Simulation summary

Calculations on BaHf3O6 (P4/mmm) with DFT (PBE) yield a near-Fermi-level density of states (DOS, window half-width ≈ 0.2 eV) of 0.498 states/eV per atom.

Calculations on NiTa2O6 (P-1) (-2% biaxial strain in the (001) plane) with DFT (PBEsol) yield a magnetic moment of 0.2 μB/atom.

Calculations on Sn2Sb2Te5 (R3m) ((0001) in-plane biaxial strain of -1%) with rev-vdW-DF2 yield an E_strained − E_unstrained of 1.275 meV per atom and an average in-plane stress (σxx + σyy)/2 (tensile > 0) of -0.620 GPa.

Calculations on NaLiAl2O4 (C2221) with HSE06@PBE yield a computed energy band gap of 5.8 eV.

With DFT (PBEsol), we obtain for HfTa2ZrSi4 (Pmm2) (+1% biaxial strain in the (001) plane) a near-Fermi-level density of states (DOS, window half-width ≈ 0.2 eV) of 0.438 states/eV per atom.

Calculations on InTaO4 (Cmmm) ((100) in-plane biaxial strain of -2%) with DFT (PBE) yield a V/N of 12 A^3/atom. Experimentally, unstrained InTaO4 (P2/c) has a volume of 11.98 Å³/atom (diffraction).

Calculations on SiO2 (I4/mmm) with DFT (PBEsol) (remark: doubtful) yield a hole eff. mass (directional harmonic avg.) of 1.715 mₑ.

With DFT-LDA, we obtain for Mn6AgZnN2 (P4/mmm) (uniaxial strain ε = +3% along [110]) a V/N of 11 A^3/atom.

With PBE+D3(BJ), we obtain for ScSb3Se4Te2 (R3m) (uniaxial strain ε = -1% along [0001]) a lattice constant a of 4.057 angstrom, a c-axis length of 56.76 angstrom, a crystallographic density Dx of 6.041 g/cm3, an avg. NN distance rNN of 2.849 angstrom, a minimum first-shell coordination distance d_min of Sc of 2.673 angstrom and a longest Sc bond length in the first coordination shell of 2.833 angstrom.

Calculations on Os3Si (Fm-3m) with PET-OMat-S (machine-learned potential) yield a V/N of 14 A^3/atom.

With GW (G0W0@PBE), we obtain for cubic CsPbCl3 (Pm-3m) (-1.6% biaxial strain in the (111) plane) a computed smallest direct gap of 3.088 eV.

With SevenNet-0 (machine-learned potential), we obtain for simple cubic Se (4.5 GPa) a bulk modulus B0 of 104 GPa. In experiments on Se (P3121) at ambient pressure, the bulk modulus is 8.3 GPa (298 K).